Calculated properties

(H3O)2LiAl3F12 in R-3m
functional: r²SCAN+rVV10
net magnetic moment: 0.00 μB/atom

AgWF8 in Pm
functional: r²SCAN+U
net magnetic moment: 0.00 μB/atom

TlCuOF in I2_12_12_1
functional: r²SCAN+rVV10
net magnetic moment: 0.25 μB/atom

Na2MnCl6 in P21/c
functional: r²SCAN+U
net magnetic moment: 0.33 μB/atom

Li4SmMg3 in Cmcm
functional: DFT-r2SCAN
remark: 4f moments left out
net magnetic moment: 0.00 μB/atom

ScRh3B in Pmmm
functional: DFT-PBEsol
remark: the magnetic order is undecided
net magnetic moment: 0.04 μB/atom

Cs3CoFeO5 in Pc
functional: r²SCAN+rVV10
net magnetic moment: 0.00 μB/atom

ilmenite-type NiTiO3
functional: r²SCAN+rVV10
net magnetic moment: 0.00 μB/atom
experimental value: saturation moment per atom 0.446 μB (in a saturating field, 1.5 K, pulsed-field magnetisation)

BaAg2Te2 in I4/mmm
functional: DFT-r2SCAN
net magnetic moment: 0.00 μB/atom

CsMnAu5Zn2 in P1
functional: DFT-r2SCAN
net magnetic moment: 0.49 μB/atom

Zn3In2S6 in P3m1
functional: r²SCAN+rVV10
net magnetic moment: 0.00 μB/atom

Ca3Th2Ti2N6 in I4/mmm
functional: DFT-r2SCAN
net magnetic moment: 0.00 μB/atom

LiMnCrO4 in Imma
functional: DFT-r2SCAN
net magnetic moment: 0.00 μB/atom

Er2TiRe2Si3 in Cmcm
functional: DFT-PBEsol
remark: 4f moments left out
net magnetic moment: 0.00 μB/atom

TaIrSi in F-43m
functional: DFT-PBE
net magnetic moment: 0.00 μB/atom

half-Heusler HfPdSn
functional: DFT-PBE
net magnetic moment: 0.00 μB/atom

CaO2H2 in Pnma
functional: DFT-PBE
net magnetic moment: 0.00 μB/atom

C5H2N3Cl in Pmm2
functional: r²SCAN+D4
net magnetic moment: 0.00 μB/atom

TlBiSe2 in R3m
functional: r²SCAN+rVV10
net magnetic moment: 0.00 μB/atom

rock-salt CaTe in Fm-3m
functional: DFT-HSE06
net magnetic moment: 0.00 μB/atom

OsReO4 in C2/m
functional: DFT-r2SCAN
net magnetic moment: 0.00 μB/atom

BaCuCrS3 in Cmcm
functional: DFT-r2SCAN
net magnetic moment: 0.50 μB/atom

B2O3 in P6_3/m
functional: r²SCAN+rVV10
net magnetic moment: 0.00 μB/atom

PaPt2AlSi in P4/nmm
functional: DFT-r2SCAN
net magnetic moment: 0.00 μB/atom